First-principles data

## Bi2In3SbTe9, two-dimensional structure
HISS results
theoretical widest band gap in the vicinity of the Fermi level: 0.751 eV
theoretical energy of the lowest unoccupied state relative to the highest occupied state: 0.751 eV

## Cd7ZnS2Se6 (space group Pm), neutral V_Se defect (site 5 of 6), 32-atom cell
hybrid DFT (HSE06) results
theoretical widest band gap in the vicinity of the Fermi level: 1.530 eV
theoretical energy of the lowest unoccupied state relative to the highest occupied state: 1.530 eV

## Ti3Si5C8 (space group Pm), neutral V_C defect (site 6 of 8), 32-atom cell
HISS results
remark: doubtful
theoretical widest band gap in the vicinity of the Fermi level: 0.431 eV
net spin magnetic moment per cell: 2 μ_B

## teepleite (Na2H4BO4Cl), Te_Cl defect, 1 in 4
DFT (PBEsol) results
theoretical widest band gap in the vicinity of the Fermi level: 3.721 eV
theoretical energy of the lowest unoccupied state relative to the highest occupied state: 0.000 eV

## AgNCO (space group Cmcm), Cu_Ag defect, 12.5% Cu
CAM-B3LYP results
theoretical widest band gap in the vicinity of the Fermi level: 6.403 eV
theoretical energy of the lowest unoccupied state relative to the highest occupied state: 6.403 eV
observed: undoped AgNCO (Cmcm): optical gap = 4.0 eV (optical)

## hexagonal InGaO3 (space group P63/mmc)
MS1 results
theoretical widest band gap in the vicinity of the Fermi level: 2.041 eV
theoretical energy of the lowest unoccupied state relative to the highest occupied state: 2.041 eV
observed: InGaO3 (β-Ga2O3 type, C2/m): band gap = 3.3 eV (approximate)

## Ga8Te3Se4S (space group Pm), neutral S-on-Te antisite (site 2 of 3), 32-atom cell
HSE06+D3(BJ) results
theoretical widest band gap in the vicinity of the Fermi level: 1.469 eV
theoretical energy of the lowest unoccupied state relative to the highest occupied state: 1.469 eV

## K3CaHP2O8 (space group C2/m), neutral He_i defect, 30-atom cell
hybrid DFT (HSE06) results
theoretical widest band gap in the vicinity of the Fermi level: 6.975 eV
theoretical energy of the lowest unoccupied state relative to the highest occupied state: 6.975 eV

## Ag2SnSeTe2 (space group Cm), Cu substituting for Ag, 1 in 12
HISS results
remark: doubtful: the step to a band edge, which was taken from another method's bands, may not hold here
theoretical widest band gap in the vicinity of the Fermi level: 0.734 eV
theoretical energy of the lowest unoccupied state relative to the highest occupied state: 0.734 eV

## zinc-blende magnesium telluride
GW (G0W0@r²SCAN) results
theoretical widest band gap in the vicinity of the Fermi level: 3.885 eV
theoretical energy of the lowest unoccupied state relative to the highest occupied state: 3.885 eV
observed: band gap = 3.5 eV (quoted in the Experimental column of Table 1)

## Ga3Al2P2As3 (space group Cm)
DD-RSH-CAM results
theoretical widest band gap in the vicinity of the Fermi level: 2.107 eV
theoretical energy of the lowest unoccupied state relative to the highest occupied state: 2.107 eV

## CdHgZn2Te4 (space group P-4m2), Ga substituting for Hg, 1 in 4
DFT (r2SCAN) results
theoretical widest band gap in the vicinity of the Fermi level: 0.783 eV
theoretical energy of the lowest unoccupied state relative to the highest occupied state: 0.000 eV

## In3Al4N7 (space group Imm2), neutral V_N defect (next to 3 Al and 1 In), 28-atom cell
hybrid DFT (HSE06) results
theoretical widest band gap in the vicinity of the Fermi level: 1.862 eV
theoretical energy of the lowest unoccupied state relative to the highest occupied state: 0.000 eV

## In7GaTe4Se4 (space group Pm), S_Te defect (site 1 of 4), 1 in 8
r²SCAN+D4 results
theoretical widest band gap in the vicinity of the Fermi level: 0.607 eV
theoretical energy of the lowest unoccupied state relative to the highest occupied state: 0.607 eV

## Li3RuO4 (space group P2/c), Cl_O defect (next to 5 Li and 1 Ru), 1 in 16
r²SCANh results
theoretical widest band gap in the vicinity of the Fermi level: 1.667 eV
theoretical energy of the lowest unoccupied state relative to the highest occupied state: 1.667 eV
net spin magnetic moment per cell: 1 μ_B
largest local spin magnetic moment μ_spin: 2.046 μ_B

## thortveitite (scandium disilicate), Fe_Sc defect, 1 in 8
DD-RSH-CAM results
theoretical widest band gap in the vicinity of the Fermi level: 7.812 eV
theoretical energy of the lowest unoccupied state relative to the highest occupied state: 7.812 eV
net spin magnetic moment per cell: 5 μ_B
largest local spin magnetic moment μ_spin: 4.470 μ_B

## BaPbSn2O6 (space group Pmm2)
DFT (PBEsol) results
theoretical widest band gap in the vicinity of the Fermi level: 1.058 eV
theoretical energy of the lowest unoccupied state relative to the highest occupied state: 1.058 eV

## HgZn2SeTe2 (space group P3m1)
hybrid DFT (HSE06) results
theoretical widest band gap in the vicinity of the Fermi level: 0.466 eV
theoretical energy of the lowest unoccupied state relative to the highest occupied state: 0.466 eV

## MgLa2GeO6 (space group R-3), K substituting for La, 1 in 6
DD-RSH-CAM results
theoretical widest band gap in the vicinity of the Fermi level: 4.599 eV
theoretical energy of the lowest unoccupied state relative to the highest occupied state: 0.674 eV
net spin magnetic moment per cell: 2 μ_B
largest local spin magnetic moment μ_spin: 0.534 μ_B

## Ga4Al4As5Sb3 (space group P3m1)
MN15 results
theoretical widest band gap in the vicinity of the Fermi level: 1.919 eV
theoretical energy of the lowest unoccupied state relative to the highest occupied state: 1.919 eV

## TiTcPtAl (space group F-43m), neutral Ti-on-Al antisite, 32-atom cell
hybrid DFT (HSE06) results
theoretical widest band gap in the vicinity of the Fermi level: 0.652 eV
theoretical energy of the lowest unoccupied state relative to the highest occupied state: 0.000 eV

## Bi2OS2 (space group Cmme)
DD-r²SCANH results
theoretical widest band gap in the vicinity of the Fermi level: 1.462 eV
theoretical energy of the lowest unoccupied state relative to the highest occupied state: 1.462 eV
observed: Bi2OS2 (P4/nmm): optical gap = 0.99 eV (from a Tauc plot that assumes a direct transition, at an unstated temperature, by diffuse reflectance, on a powder)

## chalcopyrite copper gallium selenide
hybrid DFT (HSE06) results
theoretical widest band gap in the vicinity of the Fermi level: 1.360 eV
theoretical energy of the lowest unoccupied state relative to the highest occupied state: 1.360 eV
observed: band gap = 1.67 eV (chalcopyrite)

## TlIn5S6 (space group P21/m), Zn substituting for Tl, 1 in 4
hybrid DFT (HSE06) results
theoretical widest band gap in the vicinity of the Fermi level: 1.513 eV
theoretical energy of the lowest unoccupied state relative to the highest occupied state: 0.000 eV